Within r2SCAN, palmierite-type Ba3Nb2O8 ((0001) in-plane biaxial strain of -0.5%) is found to have an electron effective mass of 0.45 mₑ. tetragonal PdPt4Ni3 (space group I4/mmm) was studied in BEEF-vdW, where its near-Fermi-level density of states (DOS, window half-width ≈ 0.2 eV) equals 1.342 states/eV per atom, its spin polarization near EF equals -49.34 % and its maximum site-projected spin moment equals 0.834 μB. Within r2SCAN, orthorhombic KInTe (space group Cmcm) is found to have a volume per atom of 37.0 Å³/atom. Within PET-MAD-S 1.6+D3(BJ) (machine-learned potential), orthorhombic MgHg2Te3 (space group Cmc21) is found to have a Hill-averaged shear modulus GH of 12.16 GPa, a Hill Young's modulus EH of 33.14 GPa, a Poisson's ratio (Hill) of 0.362, a longitudinal wave velocity of the polycrystalline aggregate of 2.940 km/s, a polycrystalline transverse sound velocity of 1.366 km/s and a ΘD (elastic) of 141.0 K. Within SevenNet-0+D3(BJ) (machine-learned potential), orthorhombic Zn2AlNO2 (space group Cmc21) is found to have an enthalpy of formation of -1.55 eV atom⁻¹. Within r2SCAN, tetragonal AgTiPt6 (space group P4/mmm) is found to have a volume per atom of 15.4 Å³/atom. Measurements on CO2 (Pa-3) at ambient pressure find a volume of 14.82 Å³/atom (150 K, diffraction). Within PBEsol+D3(BJ), tetragonal CO2 (space group P42/mnm) (under 0.5 GPa pressure) is found to have a volume per atom of 13.2 Å³/atom. Experimentally, TiB2 (P6/mmm) has a formation enthalpy of -323.9 kJ/mol. Within PET-OMat-S (machine-learned potential), AlB2-type TiB2 (space group P6/mmm) is found to have an enthalpy of formation of -1.04 eV atom⁻¹. MoZnO2 (space group R-3m) was studied in r2SCAN, where its near-Fermi-level density of states (DOS, window half-width ≈ 0.2 eV) equals 0.434 states/eV per atom and its mean Fermi speed equals 5.677 10⁵ m/s. Ni3ZnO7 (space group R-3) (-1% biaxial strain in the (0001) plane) was studied in PET-MAD-S 1.6 (machine-learned potential), where its strain-induced change in total energy equals 2.192 meV/atom and its mean biaxial stress (tension positive) equals -3.550 GPa. tetragonal Au2CoSn (space group P4/mmm) was studied in optB88-vdW+SOC, where its net magnetic moment μ equals 0.37 μ_B/atom. Within r2SCAN+D3(BJ), monoclinic C6N6O3 (space group P21/c) (under 6 GPa pressure) (remark: without LO-TO splitting) is found to have a top zone-centre optical mode of 2354 1/cm.